Computed values

When In3GaSe4 (Cm, no. 8) is calculated with HSE06@PBE, the calculated minimum vertical band gap is 0.873 eV.
We ran WC on the (100) surface of BaFe2PAs (I4mm, no. 107) (3.8 Å thick film) (remark: doubtful) and found that its calculated minimum vertical band gap is 0.228 eV.
We ran DFT-PBEsol on the (11-20) surface of GeSi3 (R3m) (7.8 Å film, hydrogen-capped) and found that its calculated minimum vertical band gap is 1.090 eV.
When the (010) surface of YTaO4 (P2/c, no. 13) (10.7 Å thick film) is calculated with PBE0@PBE, the calculated minimum vertical band gap is 7.039 eV. Experimentally, bulk YTaO4 (C2/c) has an optical gap of 5.0 eV (single crystal, absorption edge from Tauc plots of polarized transmittance).
When the (001) surface of ZrTiO4 (P2/c, no. 13) (12.7 Å thick film) is calculated with PW91, the calculated minimum vertical band gap is 2.270 eV. When bulk ZrTiO4 (alloy, Pbcn) is measured, the band gap is 3.65 eV (diffuse reflectance at room temperature).
We ran DFT-PBEsol on the (010) surface of NaLiAl2O4 (C2/m) (5.7 Å film) and found that its calculated minimum vertical band gap is 3.591 eV.
We ran DFT-HSE06 on the (10-10) surface of Pb6S5Se (P-3m1, no. 164) (3.6 Å thick film) and found that its calculated minimum vertical band gap is 1.562 eV.
We ran rev-vdW-DF2 on the (010) surface of GeSiO4 (Cmmm, no. 65) (6.2 Å thick film) and found that its calculated minimum vertical band gap is 2.331 eV.
When a 2D form of CuTe2Cl (P21/c, no. 14) (layer count 1) is calculated with PBE+D3(BJ), the calculated minimum vertical band gap is 1.040 eV.
We ran HSE06@PBE on the (110) surface of zinc-blende AlN (6.2 Å thick film) and found that its calculated minimum vertical band gap is 4.001 eV. In experiments on AlN (F-43m), the smallest direct gap is 5.93 eV (film, spectroscopic ellipsometry).
When the (10-10) surface of alpha-NaS (P-62m, no. 189) (11.0 Å thick film) is calculated with PBE0@PBE, the calculated minimum vertical band gap is 2.879 eV.
We ran HSE06@PBE on a 2D form of MoO3-II (P21/m, no. 11) (layer count 1) and found that its calculated minimum vertical band gap is 4.152 eV. As measured, MoO3 (orthorhombic alpha-MoO3, Pnma) has a smallest direct gap of 3.2 eV (nanostructure, diffuse reflectance spectroscopy).
We ran HSE06@PBE on a 2D form of SnZnSe2 (R3m, no. 160) (layer count 1) and found that its calculated minimum vertical band gap is 2.204 eV.
We ran DFT-PBEsol on the (010) surface of Sn2STe (Cm, no. 8) (8.5 Å thick film) and found that its calculated minimum vertical band gap is 0.736 eV.
When the (11-20) surface of SnSi3 (R3m, no. 160) (H-passivated thin film, t = 8.1 Å) is calculated with WC, the calculated minimum vertical band gap is 1.099 eV.
When Ga3As2Sb (Imm2, no. 44) is calculated with GLLB-SC, the calculated minimum vertical band gap is 0.377 eV.
We ran HSE06@PBE on rutile MgF2 and found that its calculated minimum vertical band gap is 9.106 eV. As measured, it has a band gap of 12.2 eV.
We ran RPBE on GeSiN2O (Cm, no. 8) and found that its calculated minimum vertical band gap is 3.901 eV.
We ran DFT-PBEsol on rutile-type ZrO2 and found that its calculated minimum vertical band gap is 3.587 eV. In the lab, ZrO2 (monoclinic, P21/c) shows a smallest direct gap of 5.3 eV (electron energy loss spectroscopy).
When the (001) surface of B1 AgCl (16.8 Å thick film) is calculated with HSE06@PBE, the calculated minimum vertical band gap is 3.778 eV. As measured, bulk AgCl (Fm-3m) has a smallest direct gap of 5.15 eV.
We ran revTPSS on the (11-20) surface of Al2PAs (R3m, no. 160) (9.9 Å thick film) and found that its calculated minimum vertical band gap is 1.184 eV.
When the (11-20) surface of InAl2P2As (P3m1) (4.0 Å film) is calculated with HSE06@PBE, the calculated minimum vertical band gap is 2.851 eV.
We ran HSE06@PBE on the (100) surface of t-HfO2 (5.4 Å thick film) and found that its calculated minimum vertical band gap is 4.206 eV. As measured, bulk HfO2 (monoclinic, P21/c) has a smallest direct gap of 5.61 eV (powder, 300 K, diffuse reflectance).
When the (010) surface of MgCdZn2S4 (Cm, no. 8) (3.9 Å thick film) is calculated with DFT-HSE06, the calculated minimum vertical band gap is 4.074 eV.